Simulation summary

compound & symmetry & system & experiment & method & remark & volume [Å³/atom] \\
\hline
orthorhombic calcium iodide (CaI2) & Pnnm, #58 & - & - & PET-MAD-S 1.6 (machine-learned potential) & - & 41.5 \\
cubic intermetallic PtMn3 & Pm-3m, #221 & - & volume 14.08 Å³/atom (diffraction) & PBE & - & 12.1 \\
CsCl-type RuGa & - & - & volume 13.64 Å³/atom (diffraction) & r2SCAN & - & 13.5 \\
MnP-type NiSi & Pnma & -1.5% biaxial strain in the (001) plane & unstrained NiSi (Pnma): volume 12.10 Å³/atom (diffraction) & GFN1-xTB (tight binding) & doubtful: it relaxed to a cell whose proportions differ from the given one's by over 8% & 13.8 \\
hexagonal intermetallic RhCo & P-6m2, #187 & +1% biaxial strain in the (11-20) plane & - & PBEsol & - & 12.5 \\
MoSi2-type Cr2Al & - & -1% uniaxial strain along [110] & - & RPBE & - & 12.8 \\
rock-salt YSe & - & - & volume 23.76 Å³/atom (diffraction) & r2SCAN & - & 23.9 \\
cubic lithium niobium sulfide (Li3NbS4) & P-43m, #215 & +1.5% biaxial strain in the (001) plane & - & PET-OMat-S (machine-learned potential) & - & 29.0 \\
delta-WN & - & - & volume 10.23 Å³/atom (diffraction) & LDA & - & 9.9 \\
ReO3-type WO3 & - & - & WO3 (P21/c): volume 13.22 Å³/atom (diffraction) & rSCAN & - & 13.8 \\
orthorhombic magnesium zinc oxide (MgZnO2) & Cmmm, #65 & - & - & PBE+D3(BJ) & - & 12.7 \\
hexagonal tungsten molybdenum nitride (WMoN2) & P-6m2, #187 & - & - & PBE & - & 10.1 \\
tetragonal lead zirconium niobium oxide (Pb2ZrNbO6) & P4mm, #99 & - & - & vdW-DF-C09 & - & 13.8 \\
rhombohedral lithium tin oxide (Li8SnO6) & R-3, #148 & - & volume 8.77 Å³/atom (diffraction) & rigid-ion Morse (force field) & - & 8.9 \\
rhombohedral S1 Se2 Te2 Zn5 & R3m, #160 & - & - & Stillinger-Weber (force field) & - & 24.6 \\
rhombohedral B3 C3 Ce1 & R3m, #160 & +1.5% biaxial strain in the (0001) plane & - & PBEsol & - & 9.5 \\
rhombohedral H1 Li1 Nb1 O6 Sb1 & R3, #146 & - & - & SevenNet-l3i5+D3(BJ) (machine-learned potential) & - & 9.8 \\
rhombohedral Al1 Ga1 In1 O6 Sc1 & R3, #146 & - & - & MACE-MPA-0 (machine-learned potential) & - & 10.9 \\
cubic SrZrO3 & - & - & SrZrO3 (Pnma): volume 13.79 Å³/atom (diffraction) & CHGNet 0.3.0 (machine-learned potential) & - & 14.8 \\
monoclinic As1 Ni1 O6 V1 & Cc, #9 & - & - & PBEsol & - & 12.5 \\
BaSb2 & P21/m & +3% biaxial strain in the (001) plane & - & r2SCAN & - & 37.1 \\
hexagonal intermetallic BaFe2Al9 & P6/mmm, #191 & -0.5% biaxial strain in the (0001) plane & - & PBE & - & 18.1 \\
tetragonal As1 F1 Sr2 & P4/mmm, #123 & -3% biaxial strain in the (001) plane & - & r2SCAN & - & 24.8 \\
MgZn2O3 & P-3m1 & at 12 GPa & - & PET-MAD-S 1.6 (machine-learned potential) & - & 9.0 \\